Simulation summary

At the SevenNet-0 (machine-learned potential) level, Ba5Bi2OSe (space group P4/mmm) shows a volume of 39.5 A^3/atom.
According to TASK, AgHS (space group Pmc21) has a mh* (harmonic average over directions) of 0.666 m0.
According to PET-MAD-S 1.6 (machine-learned potential), TaNbPd6 (space group P-6m2) (-2% biaxial strain in the (11-20) plane) has a volume of 15.0 A^3/atom.
At the DSH level, Sn3SbO4F3 (space group R3) shows a calculated lowest direct bandgap of 5.186 eV.
At the PBEsol level, Co5In2Ni intermetallic (space group R3m) ((10-10)-plane biaxial strain: -2%) shows a net magnetization of 1.02 μB per atom.
At the PBEsol level, SrSiOSe2 (space group P212121) shows an E_f of -1.83 eV/atom.
At the MEAM (force field) level, Mn4Fe4Co intermetallic (space group I4/mmm) shows a volume of 11.8 A^3/atom.
According to PBEsol, Fe5Pt4Ni4 intermetallic (space group I4/m) (at a pressure of 8 GPa) has a volume of 12.0 A^3/atom.
According to mTASK, K2BaSnI6 (space group R3) has a calculated Eg of 4.11 eV.
According to r2SCAN, Nb3Cr2Mo4 intermetallic (space group P-3m1) (in the unit cell of Nb3W2Mo4) has a mean nearest-neighbour distance of 2.733 angstrom and an average nearest-neighbor distance at the 14-coordinate Cr site of 2.949 angstrom.
At the r2SCAN level, NiTi intermetallic (space group P31m) shows a net magnetization of 0.18 μB per atom.
According to PBEsol, Sc2Ru3Co (space group R-3m) (-1% uniaxial strain along [0001]) has a cell length a of 5.080 angstrom, a c-axis lattice parameter of 12.12 angstrom, a mass density of 8.312 g/cm3, a mean nearest-neighbour distance of 2.637 angstrom, a shortest Sc nearest-neighbour distance of 2.919 angstrom and a d_max from Sc to its first coordination shell of 3.101 angstrom.
At the PET-OMat-S+D3(BJ) (machine-learned potential) level, C26H34N4 (space group P-1) (at a pressure of 1 GPa) shows a volume of 7.4 A^3/atom. In experiments on C26H34N4 (P-1) at ambient pressure, the volume is 8.30 Å³/atom (173 K, diffraction).
At the r2SCAN level, the cesium potassium silver carbide CsK2Ag3C6 (space group C2/m) (in the unit cell of RbK2Ag3C6) (remark: doubtful) shows an average electron effective mass of 0.50 m0.
At the r2SCAN+D3(BJ)-ATM+SOC level, C2H6Mg (space group P21/c) shows a mh* (harmonic average over directions) of 3.003 m0.
At the HSEsol level, La2Ir3CuGa4 intermetallic (space group P-4m2) ((110)-plane biaxial strain: -1%) shows a calculated Eg of 0.00 eV.
At the PET-OMat-S (machine-learned potential) level, the lead cadmium telluride Pb6CdTe7 (space group I4/mmm) shows a bulk modulus B0 of 38 GPa.
According to HSE06, K4Na2SbBi (space group P-6m2) (-1.2% axial strain in the [1-100] direction) has a volume of 38.5 A^3/atom.
At the rVV10 level, ScBi2Se4 (space group R-3m) shows a density of states within about 0.2 eV of the Fermi energy of 0.484 states/eV per atom.
According to MS2, RbCaSbCl6 (space group P312) has a calculated Eg of 3.78 eV.
At the PET-OMat-S (machine-learned potential) level, CuAgSn (space group R-3m) shows a frequency of the lowest Γ-point optical mode (negative values denote imaginary frequencies) of 37.77 1/cm.
According to r2SCAN, germanium disulphide (space group I-42d) ((100)-plane biaxial strain: +1%) has an average electron effective mass of 0.90 m0.
According to optB86b-vdW, Ta2TiSiC4 (space group P3m1) has a volume of 12.9 A^3/atom.
At the LAK level, NbPd3Zn2 intermetallic (space group P4/mmm) shows a density of states within about 0.2 eV of the Fermi energy of 0.370 states/eV per atom.